Calculated properties

Pd6S (space group P-31c) by RPBE (remark: on (11−22)) -> Cdl (RPBE) 14.6 μF/cm², potential of zero charge (RPBE) 0.04 V
cobalt blue (CoAl₂O₄) by r2SCAN+U -> incompressibility 211 GPa
scheelite-type strontium molybdate (space group #88) by vdW-DF-cx -> average volume per atom 14.5 Å3/atom [lab value: volume 14.59 Å³/atom (diffraction)]
LaTmO3 (space group Pnma) by HSE06 (remark: 4f levels left out) -> calculated band gap 6.45 eV
Y₇Pd₂Te₂ (space group #44), (011) slab by r²SCAN -> CH₄ adsorption energy ΔE_ads in the molecular state from r2SCAN -0.16 eV
Hg₂Tl₇ (space group #164) by r2SCAN+rVV10 -> incompressibility 36 GPa
Sr₂SeS (space group #166) by the study of doping limits (r2SCAN+rVV10, against HSE06's band edges) -> n-type doping limit (E_CBM − EF) -1.45 eV, p-type Fermi level limit above Ev -0.46 eV
Y2OBr2 (space group C2/m) by r2SCAN+rVV10 (remark: the magnetic order is undecided) -> magnetic moment per atom 0.21 μB per atom